Compound & Symmetry & System & experiment & Theory & Remark & Result \\
\hline
HfZr2S3Se3 & Cm & - & - & rev-vdW-DF2 & doubtful & CBM effective mass 0.54 m₀ \\
CsKCuBrCl$_6$ & P4/nmm, no. 129 & - & - & r2SCAN-L & doubtful: it includes the strain energy of another functional's geometry & E$_f$ -1.2 eV atom⁻¹ \\
CaC$_2$ & I4/mmm, no. 139 & +3% biaxial strain parallel to (001) & - & PBEsol & - & low-frequency dielectric constant 12 \\
LaOs2Ga2C & P4/mmm & - & - & PBEsol & - & volume 16 Å3/atom \\
epsilon-Cu$_3$Sn & Pmmn, no. 59 & - & Cu3Sn (Cmcm): band gap = 0 eV (metallic, no gap) & HSE06 & - & calculated electronic band gap 0.0 eV \\
Ba$_2$PtHgN & P4/mmm, no. 123 & - & - & HISS & - & electronic density of states near the Fermi level (within about 0.2 eV) 0.555 states/eV per atom \\
YAsTe & Pnma, no. 62 & - & - & LAK & - & real refractive index (589 nm) 3.890; real refractive index (193 nm) 1.391; extinction coefficient at 193 nm 2.172 \\
LaOs$_2$Zn$_2$C & P4/mmm, no. 123 & - & - & r²SCAN & - & electronic density of states near the Fermi level (within about 0.2 eV) 0.531 states/eV per atom \\
PdSnBiSb & Pm & - & - & HSE06 & - & electronic density of states near the Fermi level (within about 0.2 eV) 0.262 states/eV per atom \\
TaF$_3$Cl & Pm-3m, no. 221 & - & - & PET-OMat-S (machine-learned potential) & without LO-TO splitting & maximum zone-center phonon frequency (no LO-TO splitting) 372 cm^-1 \\
In$_3$Ga$_5$Se$_5$S$_3$ & P3m1, no. 156 & under 2 GPa pressure & - & HSE06+D3 & - & calculated electronic band gap 1.7 eV \\
SrLu2HfO6 & R-3 & on the lattice of SrLa2HfO6 & - & r²SCAN & - & reciprocal of the direction-averaged inverse hole effective mass 1.493 m₀; G$_{Hill}$ 57.96 GPa; Young's modulus (Voigt–Reuss–Hill average) 141.9 GPa; elastic stiffness c11 199.9 GPa; elastic stiffness c12 59.65 GPa \\